tetragonal Ti6Mo3WRh2 (space group No. 107) by SG4 → energy of formation -0.33 eV/atom
LaIrRhSnP (space group P4/nmm) by DFT (LDA) (remark: doubtful: it includes the strain energy of another functional's geometry) → energy of formation -0.94 eV/atom
rhombohedral CaBiO3 (space group No. 146) by DFT-PBEsol → energy of formation -1.93 eV/atom
cubic MgPt3 (space group No. 221) by SCAN+rVV10 (remark: doubtful: it includes the strain energy of another functional's geometry) → energy of formation -0.71 eV/atom; vs experiment: formation enthalpy -178 kJ/mol (at 298 K, by solution calorimetry)
cubic cadmium pyrotantalate (space group No. 227) by DFT-HSE06 → energy of formation -2.36 eV/atom
monoclinic Li3SbNi2O6 (space group No. 12) by DFT-HSE06 → energy of formation -1.79 eV/atom
trigonal WHfTiS6 (space group No. 149) by DFT-PBEsol → energy of formation -1.02 eV/atom
orthorhombic Al5AsTe2Se2 (space group No. 71) by DFT-HSE06 → energy of formation -0.36 eV/atom
orthorhombic AgInBi (space group No. 71) by DFT-HSE06 (remark: doubtful: it includes the strain energy of another functional's geometry) → energy of formation 0.05 eV/atom
tetragonal TaNb2Mo13 (space group No. 123) by MACE-MPA-0 (machine-learned potential) → energy of formation -0.07 eV/atom
cubic IrRhZnGa (space group No. 216) by DFT (LDA) (remark: doubtful: it includes the strain energy of another functional's geometry) → energy of formation -0.49 eV/atom
monoclinic TaRh (space group No. 10) by DFT-HSE06 (remark: doubtful: it includes the strain energy of another functional's geometry) → energy of formation -0.59 eV/atom
Rh2Al5 (space group P63/mmc) by r²SCAN-L (remark: doubtful: it includes the strain energy of another functional's geometry) → energy of formation -0.73 eV/atom
monoclinic Ge3Te4 (space group No. 12) by PET-OMat-S (machine-learned potential) → energy of formation -0.03 eV/atom
rhombohedral Li2TlAsI6 (space group No. 148) by MS0 (remark: doubtful: it includes the strain energy of another functional's geometry) → energy of formation -0.81 eV/atom
tetragonal SrIrPdGa2 (space group No. 129) by DFT-PBEsol → energy of formation -0.63 eV/atom
Zr2TiS6 (space group C2/m) by rVV10 → energy of formation -1.60 eV/atom
MgHg5SeTe5 (space group Cm) by DFT-HSE06 → energy of formation -0.42 eV/atom
monoclinic ScIn4N5 (space group No. 8) by optB88-vdW (remark: doubtful: it includes the strain energy of another functional's geometry) → energy of formation -0.52 eV/atom
trigonal MnIr3Al2 (space group No. 164) by MACE-MPA-0 (machine-learned potential) → energy of formation -0.72 eV/atom
trigonal Li2ReBr6 (space group No. 162) by rVV10 (remark: not the ground state) → energy of formation -1.13 eV/atom
LuLi4Ag (space group P6/mmm) by DFT-PBEsol → energy of formation 0.01 eV/atom
cubic Ca8PN4 (space group No. 216) by DFT-HSE06 (remark: doubtful: it includes the strain energy of another functional's geometry) → energy of formation -0.75 eV/atom
Mn3CuFe6Al6 (space group C2) by DFT-PBEsol (remark: doubtful) → energy of formation -0.23 eV/atom